Calculated properties

At the r²SCAN level, BaPt₂In₃ (space group No. 12) shows a cell volume per atom of 24 Å³/atom. According to r2SCAN+U+rVV10, Mn₃Sb₂O₄Br₄ (space group No. 64) has a cell volume per atom of 23 Å³/atom. At the r²SCAN level, SrCa3Ru4O12 (space group Pm) shows a cell volume per atom of 12 Å³/atom. At the r²SCAN level, CaTiIr₂Ge (space group No. 119) shows a cell volume per atom of 18 Å³/atom. According to r2SCAN+U, KLi₃Ni₄F₁₂ (space group No. 204) has a cell volume per atom of 11 Å³/atom. According to r²SCAN, CePtH₅ (space group No. 44) has a cell volume per atom of 10 Å³/atom. At the r²SCAN level, TiFeGa₅ (space group No. 123) shows a cell volume per atom of 15 Å³/atom. At the r2SCAN+U level, Na3CoCr3O8 (space group R-3m) shows a cell volume per atom of 11 Å³/atom. According to r²SCAN, Sr₂CoB₁₀ (space group No. 55) has a cell volume per atom of 11 Å³/atom. According to r2SCAN+rVV10, Rb₅Pb₃Br₁₂ (space group No. 189) has a cell volume per atom of 37 Å³/atom. At the r²SCAN level, La4Mg (space group R-3m) shows a cell volume per atom of 35 Å³/atom. According to r²SCAN, Y₂Ni₃Ga₅ (space group No. 72) has a cell volume per atom of 16 Å³/atom. According to r²SCAN, KNa₃TcO₅ (space group No. 12) has a cell volume per atom of 14 Å³/atom. According to r2SCAN+rVV10, Sr₂IrBiN (space group No. 123) has a cell volume per atom of 25 Å³/atom. According to r²SCAN, CoRuIr (space group No. 63) has a cell volume per atom of 13 Å³/atom. According to r²SCAN, Sc4Cu3Al (space group P4/mmm) has a cell volume per atom of 18 Å³/atom. At the r²SCAN level, ZrNiRhCu (space group No. 47) shows a cell volume per atom of 14 Å³/atom. At the r²SCAN level, V₄Cr₂Ga₃C₃ (space group No. 15) shows a cell volume per atom of 12 Å³/atom. According to r²SCAN, Y₂AuSe (space group No. 63) has a cell volume per atom of 24 Å³/atom. According to r²SCAN, La2AgAl2 (space group C2/m) has a cell volume per atom of 25 Å³/atom. At the r²SCAN level, Y₂ScRhPd₂Sn₃ (space group No. 38) shows a cell volume per atom of 21 Å³/atom. At the r²SCAN level, Mg₃CuGa₂ (space group No. 62) shows a cell volume per atom of 18 Å³/atom. At the r²SCAN level, LaNiSb (space group No. 194) shows a cell volume per atom of 24 Å³/atom. At the r²SCAN level, Hf₆Fe₂N (space group No. 14) shows a cell volume per atom of 17 Å³/atom. At the r2SCAN+rVV10 level, CsGdSiS₄ (space group No. 19) shows a cell volume per atom of 27 Å³/atom. As measured, it has a volume of 27.00 Å³/atom (diffraction). According to r²SCAN, BaSr3Bi4O12 (space group P1) has a cell volume per atom of 16 Å³/atom. According to r2SCAN+U, CsNpVCl₆ (space group No. 149) has a cell volume per atom of 35 Å³/atom. According to r²SCAN, Th(AsO₄)Br (space group No. 12) has a cell volume per atom of 18 Å³/atom. According to r2SCAN+rVV10, RbUSeS (space group No. 160) has a cell volume per atom of 30 Å³/atom. At the r²SCAN level, Au₃In₂Sn (space group No. 71) shows a cell volume per atom of 23 Å³/atom. According to r2SCAN+rVV10, Cs₂TlPCl₆ (space group No. 225) has a cell volume per atom of 31 Å³/atom. At the r²SCAN level, ZnInGa₂ (space group No. 11) shows a cell volume per atom of 19 Å³/atom.